Formula, Space group, Case, Theory, Remark, Result, expt.
InTlNa2F6, R3, +4.5% shear deformation between [0001] and [11-20], DFT-HSE06, -, calculated smallest direct gap 5.526 eV, -
Ga3InP3Sb, Pm, +4.5% shear deformation between [010] and [100], BEEF-vdW, -, energy relative to the unstrained cell 5.464 meV/atom; shear stress 1.577 GPa, -
AlB4N5, I-4m2, -, DFT-r2SCAN, -, lattice constant a 2.644 Å; lattice constant c 19.15 Å; density 3.479 g/cm³; mean distance to the nearest neighbour 1.613 Å, -
Cd2SnSiBi4, I-42m, -, DFT-r2SCAN, -, density of states within about 0.2 eV of the Fermi level 0.216 states/eV per atom, -
CuCdOS, P4/nmm, -1.5% isotropic strain within the (100) plane, DFT-PBEsol, -, volume 15.5 Å³/atom, -
KCsSe, P4/nmm, -, PET-OMAD-S (machine-learned potential), -, elastic constant C44 6.22 GPa; Poisson's ratio (Hill average) 0.313; longitudinal speed of sound in a polycrystal 2.582 km/s; transverse speed of sound in a polycrystal 1.347 km/s; elastic Debye temperature 133.2 K, -
CaBaF2Br2, P4mm, -, DFT-PBEsol, -, static dielectric constant 12.5, -
MgRbSbI6, P312, -, PET-OMat-S (machine-learned potential), -, bulk modulus 9 GPa, -
β-yttrium disilicate, C2/m, -1% isotropic strain within the (001) plane, DFT-PBEsol, -, static dielectric constant 9.1, -
Pb3SnSe2S2, C2/m, -, DFT-PBEsol, -, volume 26.5 Å³/atom, -
MoWTa2, F-43m, -, DFT (LDA), -, volume 16.0 Å³/atom, -
Al3NP2, Imm2, -, MS2, -, calculated smallest direct gap 0.715 eV, -
NbTiCN, P21/m, -, DFT-r2SCAN, -, lattice constant a 5.350 Å; lattice constant b 3.083 Å; lattice constant c 5.363 Å; density 6.638 g/cm³; mean distance to the nearest neighbour 2.157 Å; β of the conventional cell 109.3 °, -
Mg3BN3, P63/mmc, -, DFT-PBEsol, without LO-TO splitting, highest zone-center phonon frequency 1811 cm-1, -
cubic calcium stannate, -, -, rigid-ion Morse (force field), -, volume 12.9 Å³/atom, volume = 10.97 Å³/atom (diffraction)
chalcopyrite copper aluminum ditelluride, -, -, DFT-r2SCAN, -, lowest optical phonon at the zone centre (negative if imaginary) 61.21 cm⁻¹; mean lattice thermal conductivity at 300 K 10.14 W/(m K); lattice thermal conductivity across the c axis at 300 K 10.13 W/(m K); lattice thermal conductivity along the c axis at 300 K 10.17 W/(m K); mean lattice thermal conductivity at 300 K with a single isotope of each element 10.40 W/(m K), "thermal conductivity = 0.0325 W/(cm K) (chalcopyrite), thermal conductivity = 0.032 W/(cm K), or 3.2 W/(m K) (chalcopyrite)"
Sc2MgSe, R-3m, -, DFT-PBEsol, -, elastic Debye temperature 342.1 K, -
GaTaO4 (gallium tantalate), C2/m, -, DSH, -, calculated band gap 7.27 eV, "GaTaO4 (P2/c): band gap = 4.61 eV (powder, diffuse reflectance)"
NbTi3N4, Pmmm, -, MACE-MPA-0 (machine-learned potential), -, bulk modulus 262 GPa, -
chalcopyrite CdSnAs2, I-42d, "-1.5% biaxial strain in the (100) plane, other dimensions held", DFT-r2SCAN, -, lowest optical phonon at the zone centre (negative if imaginary) 40.16 cm⁻¹, -
SnSi6C7, R3m, -, DFT-r2SCAN, -, volume 11.1 Å³/atom, -
AlMoC, P4/nmm, constrained to the NbAlC lattice, AM05, -, density of states within about 0.2 eV of the Fermi level 0.492 states/eV per atom, -
In2Al2PAs3, Cm, on the lattice of Ga2Al2PAs3, DFT (LDA), -, calculated band gap 0.85 eV, -
ZnCaO2, R-3m, -, DFT-PBEsol, -, lowest optical phonon at the zone centre (negative if imaginary) 133.6 cm⁻¹, -
In2Al2V2Hf, Imm2, -, DFT-PBEsol, -, bulk modulus 127 GPa, -
CuAu-I-type PdMn, -, uniaxial [110] strain of -2.25%, DFT-r2SCAN, -, lattice constant a 3.150 Å; lattice constant c 2.999 Å; density 9.007 g/cm³; mean distance to the nearest neighbour 2.666 Å; shortest distance from Mn to its first shell of neighbours 2.666 Å; longest distance from Mn to its first shell of neighbours 3.150 Å, "unstrained PdMn (P4/mmm): a = 2.877, c = 3.585 Å (diffraction)"
Zr2SiAsTe2, P-4m2, "ε_biax = +2.25% in the (001) plane, all other strains zero", HSE06+D3(BJ), -, calculated band gap 0.00 eV, -
Cd2MnS3, P63mc, -, DFT-HSE06, not the ground state, net magnetic moment 0.83 μB/atom, -
AlAgGeSe4, I-4, -, DFT-r2SCAN, -, volume 25.5 Å³/atom, -
Tl2LaAcSe3S, Pm, -, DFT-PBEsol, -, mean electron effective mass 1.02 m_e, -
Ba4SiGeO8, Pmn21, at 4 GPa, DFT-HSE06, -, calculated band gap 6.38 eV, -
Cu2LaMg, P63/mmc, -, DFT-r2SCAN, -, resistivity from phonons at 300 K (in the basal plane) 28.30 μΩ cm; resistivity from phonons at 300 K (along c) 69.84 μΩ cm; electron-phonon coupling constant λ 0.575; electrons' mean free path at 300 K 4.088 nm, -